compound	symmetry	case	method	remark	net magnetic moment μ [μ_B/atom]	measured
tetragonal Y$_{2}$CoAl	P4/mmm	-	GGA-PBEsol	-	0.15	-
tetragonal Mn$_{2}$Pt$_{10}$AsP	I4/mmm	-	HISS	-	0.72	-
VSnPt2Se8	C2/m	-	r2SCAN+rVV10	-	0.13	-
(001) monoclinic CoNi$_{5}$ surface	P2/m	12.0 Å thick film	vdW-DF-cx	-	0.83	-
(11-20) rhombohedral NiAgCu$_{2}$ surface	R3m	7.9 Å thick film	LDA	-	0.07	-
monoclinic Ti$_{2}$MnSe$_{3}$S$_{3}$	Cm	-	rVV10	-	0.32	-
tetragonal Ti$_{4}$Fe$_{3}$Rh	P4/mmm	-	r²SCAN	doubtful	0.12	-
orthorhombic EuMgBi$_{2}$	Fmmm	-	HSEsol	-	1.75	-
triclinic CrGe$_{2}$F$_{6}$	P-1	ultrathin sheet, 2 layers thick	HISS	-	0.44	-
(010) orthorhombic Mn$_{5}$FeCo$_{6}$ surface	Cmmm	17.9 Å thick film	HSE	-	2.56	-
Fe5Pt2Pd2Ni	P4mm	(110) surface, 7.5 Å film	HSE	-	1.86	-
TiMoAl$_{4}$	-	thin (001)-oriented layer, film thickness ca. 12 Å, Miller indices {001} referred to the underlying tetragonal lattice	rev-vdW-DF2	-	0.00	-
(001) monoclinic VSnS$_{4}$ surface	P2$_{1}$/c	12.4 Å thick film	HSE12	-	0.19	-
tetragonal Eu$_{2}$Ti$_{2}$O$_{5}$	P4/mmm	-	HSE	-	1.57	-
Ir3Co2	R-3m	(10-11) surface, 6.9 Å film	GGA-PBEsol	-	0.67	-
(001) GdFeO3-type bismuth manganite surface	-	5.4 Å thick film	HSE	-	0.80	-
monoclinic TaMn$_{2}$S$_{6}$	C2/m	ultrathin sheet, 1L	LDA	doubtful: the k-mesh, or the interpolation on it, may be too coarse	0.58	-
inverse Heusler Mn$_{2}$CoSb	-	-	GGA-PBEsol	-	1.00	saturation moment per atom = 0.98 μB (polycrystal, 5 K, SQUID)
FePt2Ni	I-4m2	(100) surface, 9.3 Å film	HSE	-	1.31	-
trigonal CaMgRu$_{2}$O$_{6}$	P312	-	HSE	not the ground state	0.20	-
hexagonal ScCo$_{2}$	P6$_{3}$/mmc	-	r²SCAN	-	0.83	-
(110) cubic Cs$_{2}$TlMnCl$_{6}$ surface	Fm-3m	7.5 Å thick film	GGA-PBEsol	-	0.40	-
NiCu5	P-3m1	-	HISS	-	0.17	-
(110) tetragonal WFe$_{2}$Al surface	P4/mmm	4.0 Å thick film	HSEsol	-	1.20	-
tetragonal Fe$_{2}$Ir$_{2}$Mn$_{2}$AlGa	P-4m2	-	GGA-PBEsol	-	1.47	-
orthorhombic Cs$_{2}$KMoBr$_{3}$Cl$_{3}$	Fmm2	-	r²SCAN	-	0.30	-
(110) cubic MnNi$_{2}$Zn surface	Fm-3m	8.0 Å thick film	HISS	-	1.41	-
Y2FeC2	C2/m	(001) surface, 5.6 Å film	GGA-PBEsol	-	0.19	-
(100) monoclinic CrPd$_{2}$Au$_{6}$ surface	C2/m	11.5 Å thick film	LDA	not the ground state	0.46	-
Fe5Ni	C2/m	(010) surface, 7.3 Å film	GGA-PBEsol	not the ground state	2.22	-
V2MnPd8	-	(100) film, about 13 Å thick (on the ordered crystal's own axes), with Au for the outermost Pd	HSE12s	-	0.91	-
(010) orthorhombic TaFeGe surface	Pnma	7.6 Å thick film	TM	-	0.42	-